Simulation summary

| Crystal | Space group | System | Method | Remark | Result | lab value |
|---|---|---|---|---|---|---|
| ordered Zr0.25Ti0.75O2 | Cm, monoclinic | +2.4% (100) biaxial strain | rigid-ion Morse (force field) | - | elastic strain energy 11.25 meV per atom; mean in-plane stress (negative in compression) 5.705 GPa | - |
| 2H-WSe2 | - | - | GW (G0W0@LDA) | - | calculated energy band gap 1.36 eV | band gap 1.2 eV (n-type) |
| ordered In0.5Ga0.5As | P-4m2, tetragonal | same cell size and shape as InGaP2 | PBEsol | - | isotropic shear modulus μ (Hill approximation) 31.76 GPa; aggregate Young's modulus Y (VRH) 86.29 GPa; elastic modulus C11 153.8 GPa; elastic modulus C12 61.88 GPa; elastic modulus C13 88.02 GPa | - |
| PbSi3C2Ge2 | Pm | at 20 GPa | r2SCAN | - | density of electronic states g(E) within roughly 0.2 eV on either side of the Fermi level 0.234 states/eV per atom | - |
| niobium chromium oxide (NbCr3O8) | Pm, monoclinic | - | PET-OMat-S (machine-learned potential) | without LO-TO splitting | maximum zone-center phonon frequency (no LO-TO splitting) 741 cm⁻¹ | - |
| MnFe3Ni3Co | Pmm2 | at 6 GPa | MACE-MPA-0 (machine-learned potential) | - | volume 11.2 A^3/atom | - |
| Au2BiGaO4 | P-3m1 | - | PBEsol | - | isotropic shear modulus μ (Hill approximation) 28.11 GPa; aggregate Young's modulus Y (VRH) 78.10 GPa; elastic modulus C11 122.1 GPa; elastic modulus C12 71.63 GPa; elastic modulus C13 126.1 GPa | - |
| LaBi2O4Cl | P4/mmm, tetragonal | - | PBE+U | - | calculated minimum direct energy gap 1.618 eV | LaBi2O4Cl (P21/c): band gap 2.79 eV (powder, optical absorption edge) |
| L12 AuPd3 | - | - | PBEsol | - | E_form -0.05 eV atom⁻¹ | - |
| SnMoS2Se2 | P3m1, trigonal | - | LDA | - | density of electronic states g(E) within roughly 0.2 eV on either side of the Fermi level 0.268 states/eV per atom | - |
| Ga2AlSb3 | Imm2 | - | PBE | - | calculated minimum direct energy gap 0.201 eV | - |
| cubic BaTiO3 | Pm-3m, cubic | -1.5% (001) biaxial strain | optB86b-vdW | - | hole eff. mass (directional harmonic avg.) 1.134 m₀ | - |
| InAlPSb | P3m1, trigonal | +1% (10-10) biaxial strain | PBE | - | calculated energy band gap 0.00 eV | - |
| Si2CGe | R3m | - | LDA | - | volume 14.5 A^3/atom | - |
| potassium yttrium silver oxide (KY2AgO4) | C2/m, monoclinic | -1.6% (010) biaxial strain | HSE06@PBE | - | calculated minimum direct energy gap 4.223 eV | - |
| LiSbO2 | C2/c, monoclinic | - | PBEsol | - | average distance from the Sb site to its 4 nearest neighbors 2.338 Å | - |
| alpha-Ca | - | - | r²SCAN+D3(BJ) | - | volume 42.6 A^3/atom | volume 43.34 Å³/atom (diffraction) |
| bismuth tantalum oxide (BiTaO4) | Cmmm, orthorhombic | - | PBEsol | - | E_form -2.16 eV atom⁻¹ | - |
| KYF2I2 | R3m, rhombohedral | - | PBE+D3(BJ) | - | E_form -2.53 eV atom⁻¹ | - |
| cadmium mercury zinc selenide (CdHg2Zn5Se8) | Pm, monoclinic | - | PET-OMat-S (machine-learned potential) | without LO-TO splitting | maximum zone-center phonon frequency (no LO-TO splitting) 211 cm⁻¹ | - |
| Cu2GaAlTe4 | I-4 | - | rSCAN | - | calculated energy band gap 0.95 eV | Cu2GaAlTe4 (alloy, I-42d): band gap 1.45 eV (nanostructure) |
| ordered Ga0.6Al0.4As | R3m, rhombohedral | - | LDA | - | effective mass of electrons 0.06 m₀ | - |
| InVO2Se2 | P-6m2, hexagonal | - | PBE+D3(BJ) | - | total magnetic moment per atom 0.09 μB/atom | - |
| Al6N3AsP2 | P31m, trigonal | - | PBE | doubtful: it includes the strain energy of another functional's geometry | E_form -0.63 eV atom⁻¹ | - |
| magnesium tin oxide (MgSnO2) | R-3m, rhombohedral | - | PET-OMat-S (machine-learned potential) | - | volume 13.0 A^3/atom | - |
| scandium lutetium aluminum oxide (Sc2LuAlO6) | R3, rhombohedral | - | RPBE | - | effective mass of electrons 3.95 m₀ | - |
| ordered In0.2Al0.8Sb | Cm, monoclinic | - | LDA | - | calculated minimum direct energy gap 1.097 eV | - |
| TiTaS3Te | P3m1, trigonal | - | PBE+D3(BJ) | - | density 6.231 g/cm3; average nearest-neighbour interatomic distance 2.496 Å; lattice parameter along the a axis 3.360 Å; unit cell dimension c 12.33 Å; average distance from the Ta site to its 6 nearest neighbors 2.480 Å | - |
| CoAuSn8 intermetallic | C222, orthorhombic | [100] axis strained uniaxially by -2% | PBE | - | volume 24.8 A^3/atom | - |
| tetragonal MoO2 | - | uniaxially strained by -3% along [110], zero transverse strain | PBE | - | average nearest-neighbour interatomic distance 1.987 Å; shortest Mo–X distance (X in the first shell) 1.960 Å; maximum first-shell bond length around molybdenum 2.052 Å | - |
| Si4N4Cl3Br | - | free-standing 2D crystal | HSE06 | - | calculated minimum direct energy gap 4.097 eV | - |
| CuH | P63mc | -2% biaxial strain in the (10-10) plane | PBEsol | - | elastic strain energy 3.099 meV per atom; mean in-plane stress (negative in compression) -2.958 GPa | - |